First-principles data

SevenNet-l3i5+D3(BJ) (machine-learned potential) predicts that rhombohedral C1 Mg2 O6 Si1 (No. 155) has a lowest q = 0 optical phonon frequency ν_opt (minus sign if imaginary) of 171.6 cm^-1.
PBEsol predicts that rock-salt YSb (No. 225) has a lattice parameter a of 6.116 angstrom, a crystal density of 6.116 g/cm3 and an average nearest-neighbour interatomic distance of 3.058 angstrom. Experiment gives it a = 6.163 Å (rock salt, powder XRD refinement) and a density of 5.97 g/cm³ (298 K).
LDA predicts that monoclinic La2 Lu1 O6 Y1 (No. 6) has a cell volume per atom of 13.9 A^3/atom.
PET-OMat-S (machine-learned potential) gives rhombohedral Ga1 In2 N5 Sc2 (No. 160) (+2% uniaxial strain along [0001]) a cell volume per atom of 11.9 A^3/atom.
PBEsol predicts that B2 AlRu (Pm-3m) has a DOS within ~0.2 eV of E_F of 0.796 states/eV per atom, a mean carrier speed at the Fermi energy of 5.547 10⁵ m/s, a G_H of 114.8 GPa, a polycrystalline Young's modulus (Hill) of 293.2 GPa, an elastic tensor component C11 of 338.0 GPa and an elastic tensor component C12 of 159.5 GPa. When AlRu (Pm-3m) is measured, the shear modulus is 106 GPa (polycrystal, experimental column of Table 8) and the Young's modulus is 267 GPa (B2).
PBE predicts that trigonal ordered Ta0.5Nb0.5P (No. 156) (remark: doubtful) has a DOS within ~0.2 eV of E_F of 0.418 states/eV per atom.
GW (G0W0 from PBE) predicts that trigonal ordered Mg0.5Zn0.5O (No. 156) has a theoretical band gap of 3.50 eV. Experimentally, Mg0.5Zn0.5O (alloy) has a band gap of 4.5 eV (film, metastable solid solution).
SevenNet-l3i5+D3(BJ) (machine-learned potential) gives wurtzite AlAs (P63mc) (-2% biaxial strain in the (10-10) plane) an energy relative to the unstrained structure of 7.199 meV atom⁻¹ and a mean in-plane normal stress in the tension-positive convention of -2.558 GPa.
PBEsol predicts that In3Al5N8 (Pm) (remark: without LO-TO splitting) has a highest-frequency Γ mode without LO–TO splitting of 773 cm^-1.
LDA predicts that tetragonal Bi1 F1 In2 (No. 129) (-2.4% biaxial strain in the (001) plane) has a DOS within ~0.2 eV of E_F of 0.258 states/eV per atom, an energy relative to the unstrained structure of 7.006 meV atom⁻¹ and a mean in-plane normal stress in the tension-positive convention of -1.955 GPa.
LDA gives rock-salt ScN (Fm-3m) (remark: without LO-TO splitting) a highest-frequency Γ mode without LO–TO splitting of 313 cm^-1. As measured, ScN (Fm-3m) has a highest zone-centre phonon of 340.7 cm⁻¹ (film, spectroscopic ellipsometry).
GW (G0W0 from PBE) gives tetragonal Ge1 Hf1 O4 (No. 115) a theoretical band gap of 2.07 eV.
PBE gives AgCuCl2 (R3m) (at 1.5 GPa) a lattice parameter a of 3.850 angstrom, a c-axis length of 20.80 angstrom, a crystal density of 4.520 g/cm3, an average nearest-neighbour interatomic distance of 2.357 angstrom, a smallest first-neighbour distance of silver of 2.514 angstrom and a d_max from Ag to its first coordination shell of 2.608 angstrom.
PBEsol predicts that SrFeCO2 (P4/mmm) (-1.5% uniaxial strain along [001]) has a total magnetic moment per atom of 0.34 μ_B/atom.
LDA predicts that tetragonal Pb1 S1 Se1 Sn1 (No. 123) (+2% uniaxial strain along [110], other dimensions held) has a theoretical band gap of 0.00 eV.
PBE predicts that orthorhombic C4 Sc1 Ti3 (No. 65) (on the lattice of ScTi3N4) has a DOS within ~0.2 eV of E_F of 0.247 states/eV per atom.